{"formula": "Ba₄Ta₂O₉ (barium tantalum oxide)", "sg": "P6₃/m, #176", "case": "V_Ba× (site 3 of 3), simulation box of 30 atoms", "xc": "DFT (LDA)", "net magnetic moment of the simulation cell (spin only) [μB]": 2, "highest spin moment of any atom [μB]": 0.135}
{"formula": "Cu₂AgTaS₂Te₂", "sg": "P2, #3", "xc": "DFT-r2SCAN", "remark": "doubtful: it includes the strain energy of another functional's geometry", "alloy formation enthalpy from the Cmm2 parent compounds Cu₃TaS₂Te₂ and Ag₃TaS₂Te₂ [meV per atom]": -11.26}
{"formula": "PdSeS", "sg": "P2₁/c, #14", "case": "(001) surface plane, d_slab = 5.8 Å", "xc": "DFT-PBE", "electron affinity χ [eV]": 4.62}
{"formula": "Sb2Te3", "case": "sheet", "xc": "LAK", "electron affinity χ [eV]": 4.10}
{"formula": "fergusonite YNbO4", "sg": "C2/c", "xc": "DFT-r2SCAN", "cell parameter a [Å]": 7.080, "unit cell dimension b [Å]": 10.98, "c-axis lattice parameter [Å]": 5.092, "experiment": "a = 7.645, b = 10.999, c = 5.317 Å (structure refinement by Weitzel & Schröcke, on the paper's own axes)"}
{"formula": "ordered In₀.₂Al₀.₈Sb", "sg": "Imm2, #44", "xc": "DFT-r2SCAN", "theoretical width of the largest electronic gap close to E_F [eV]": 1.297, "theoretical HOMO-LUMO gap [eV]": 1.297}
{"formula": "Zr2O2STe", "sg": "P21", "xc": "DFT-PBE", "electron effective mass [m_e]": 0.91}
{"formula": "In₂GaAsSb₂", "sg": "Imm2, #44", "xc": "DFT-PBE", "volume per atom [Å^3/atom]": 31.7}
{"formula": "SnPtS₄ (tin platinum sulfide)", "sg": "P2/m, #10", "case": "sheet, thickness 1 layer", "xc": "HSE06@PBE", "ionization potential [eV]": 6.70}
{"formula": "ordered PbSe₀.₅Te₀.₅", "sg": "R-3m, #166", "case": "(11-20) surface plane, d_slab = 4.5 Å", "xc": "DFT-PBE", "surface energy per unit area [J m-2]": 0.17}
{"formula": "SnGeSi2O8", "sg": "Pm", "case": "Bi substituting for Sn, 1 in 4", "xc": "DFT-PBEsol", "cell parameter a [Å]": 4.376, "unit cell dimension b [Å]": 2.882, "c-axis lattice parameter [Å]": 8.987, "mean distance between the dopant and its 6 nearest neighbours [Å]": 2.146, "change in cell volume per atom [%]": 1.793}
{"formula": "Ca₂AsH", "sg": "P4/mmm, #123", "case": "Asᵢ×, 32-atom supercell, elemental reference states", "xc": "DFT-PBEsol", "formation energy [eV]": 1.43}
{"formula": "Mg2SiO4", "sg": "Fd-3m", "xc": "MACE-MPA-0 (machine-learned potential)", "E_f [eV/atom]": -2.89, "experiment": "formation enthalpy = -2133 kJ/mol (γ, 298 K)"}
{"formula": "ordered Al₂P₀.₅Sb₀.₅Bi", "sg": "P3m1, #156", "case": "(11-20) surface plane, d_slab = 8.7 Å", "xc": "PET-OMAD-S (machine-learned potential)", "surface energy per unit area [J m-2]": 0.40}
{"formula": "Sc-Fe-Co-Rh compound Sc₂FeCoRh₂", "sg": "C2/m, #12", "xc": "DFT (LDA)", "DOS near E_F (about ±0.4 eV) [states/eV per atom]": 0.957, "electron spin polarization in an energy window around E_F [%]": -15.25, "highest spin moment of any atom [μB]": 2.201}
{"formula": "ZrSnS₂Se₂", "sg": "P2/m, #10", "case": "sheet, thickness 1 layer", "xc": "PBE+rVV10L", "remark": "doubtful", "E_vac − E_F [eV]": 6.16}
{"formula": "niobium monophosphide", "sg": "I4₁md, #109", "case": "(100) surface plane, d_slab = 10.0 Å", "xc": "DFT-PBE", "mean nearest-neighbour distance [Å]": 2.480, "extent of the slab's atomic coordinates along the surface normal [Å]": 8.458, "shortest interatomic distance [Å]": 2.400}
{"formula": "Ga3AsSb2", "sg": "P3m1", "case": "Te substituting for Sb (site 1 of 2), 1 in 8", "xc": "DFT-PBE", "cell parameter a [Å]": 4.320, "c-axis lattice parameter [Å]": 10.53, "mean distance between the dopant and its 4 nearest neighbours [Å]": 2.778, "change in cell volume per atom [%]": 1.591}
{"formula": "Ge₄Si₃C", "sg": "Cm, #8", "case": "(010) surface plane, d_slab = 7.5 Å", "xc": "DFT (LDA)", "remark": "doubtful: it includes the strain energy of another functional's geometry", "surface energy per unit area [J m-2]": 1.07}
{"formula": "anti-CdI2-type Ti2O", "sg": "P-3m1", "case": "(11-20) surface, 5.9 Å film", "xc": "DFT-PBEsol", "E_vac − E_F [eV]": 3.19}
{"formula": "CrFeTe₂ (chromium iron telluride)", "sg": "P-3m1, #164", "case": "(10-10) surface plane, d_slab = 13.9 Å", "xc": "DFT-PBE", "E_vac − E_F [eV]": 4.36}
{"formula": "Si₃C", "sg": "P3m1, #156", "case": "V_Si× (site 1 of 9), 36-atom host supercell, C-rich regime", "xc": "DFT-PBEsol", "remark": "doubtful: it includes the strain energy of another functional's geometry", "formation energy [eV]": 3.36}
{"formula": "Ca-Mg-Bi compound CaMg₂Bi₂", "sg": "P-3m1, #164", "case": "(0001) surface plane, d_slab = 15.2 Å", "xc": "PBE0@PBE", "theoretical smallest direct gap [eV]": 1.806}
{"formula": "Gd-Sc-Fe compound GdScFe₄", "sg": "F-43m, #216", "case": "Gd_Sc×, simulation box of 24 atoms", "xc": "DFT-PBEsol", "remark": "not the ground state", "average outward displacement of the defect's nearest neighbors [Å]": 0.029, "maximum displacement of a host atom from its unrelaxed position [Å]": 0.041}